- MnPd$_{2}$Pb [Fm$\bar{3}$m], (001) biaxial strain, ε = -1.2%: HSE06 magnetization M 1.16 Bohr magnetons per atom
- Ba$_{2}$Mn$_{4}$Pb$_{3}$Ge [Amm2]: PBEsol (remark: not the ground state) magnetization M 1.41 Bohr magnetons per atom
- Co$_{8}$N [Fm$\bar{3}$m]: HSE06 (remark: doubtful: the cells may be in different spin or electronic states, so their differences needn't come from the stated change) magnetization M 1.59 Bohr magnetons per atom
- Y$_{2}$LuFeO [P4/mmm], at 15 gigapascals: PBEsol magnetization M 0.34 Bohr magnetons per atom
- HfVF$_{6}$ [Fm$\bar{3}$m], constrained to the HfNbF$_{6}$ lattice: LAK magnetization M 0.38 Bohr magnetons per atom
- V$_{3}$Nb$_{3}$Pt$_{2}$ [Pmm2], constrained to the Ta$_{3}$Nb$_{3}$Pt$_{2}$ lattice: r2SCAN magnetization M 0.51 Bohr magnetons per atom
- MoI3 [C2/m]: vdW-DF-cx magnetization M 0.00 Bohr magnetons per atom
- Co2RuSi2 [I4/mmm], +2% biaxial strain in the (001) plane, other dimensions held: optB88-vdW magnetization M 0.12 Bohr magnetons per atom
- RuPdNi2 [P4/mmm], on the lattice of MnPdNi2: HSE06 (remark: doubtful: it relaxed to a cell whose proportions differ from the given one's by over 8%) magnetization M 1.24 Bohr magnetons per atom
- barium lanthanum ruthenium oxide Ba2LaRuO6 [P-1]: MS-B86bl (remark: not the ground state) magnetization M 0.30 Bohr magnetons per atom
- layered perovskite Rb$_{2}$MnF$_{4}$: PBEsol magnetization M 0.00 Bohr magnetons per atom
- FeNi4 [I4/m]: HSE06 magnetization M 1.29 Bohr magnetons per atom; vs expt.: Fe0.2Ni0.8 (alloy, Fm-3m): saturation moment per atom = 1.04 μB
- Hf$_{2}$VS$_{3}$Se$_{3}$ [P3m1], constrained to the Hf$_{2}$SnS$_{3}$Se$_{3}$ lattice: vdW-DF-C09 magnetization M 0.12 Bohr magnetons per atom
- TiFe4Pd [F-43m], on the lattice of ZrFe4Pd: MS1 (remark: doubtful) magnetization M 1.57 Bohr magnetons per atom
- Cu2MnGeSe4 [I-42m]: PBEsol magnetization M 0.59 Bohr magnetons per atom
- CsCl-type NiMn, uniaxial [001] strain of +4.5%: HSE06 magnetization M 2.50 Bohr magnetons per atom
- Er$_{2}$In$_{2}$S [R$\bar{3}$m]: r2SCAN magnetization M 1.07 Bohr magnetons per atom
- NaAlVO$_{4}$ [I$\bar{4}$]: TM magnetization M 0.14 Bohr magnetons per atom
- Mn$_{2}$SnTe$_{4}$ [Cmmm]: AM05 (remark: not the ground state) magnetization M 0.00 Bohr magnetons per atom
- W$_{2}$Co$_{3}$Cu [R$\bar{3}$m], constrained to the Nb$_{2}$Co$_{3}$Cu lattice: r2SCAN magnetization M 1.09 Bohr magnetons per atom
- Ti$_{2}$Co$_{3}$ [I4/mmm], constrained to the Fe$_{2}$Co$_{3}$ lattice: LDA magnetization M 0.12 Bohr magnetons per atom
- RbFeSe$_{2}$ [I$\bar{4}$m2]: HSE06 (remark: not the ground state; doubtful: it relaxed to a cell whose proportions differ from the given one's by over 8%) magnetization M 1.25 Bohr magnetons per atom
- L10 FePt [P4/mmm]: r2SCAN+SOC magnetization M 1.76 Bohr magnetons per atom; vs expt.: net moment = 1.7 μB/atom
- FePdCu$_{2}$ [P4mm]: HSE06 magnetization M 0.88 Bohr magnetons per atom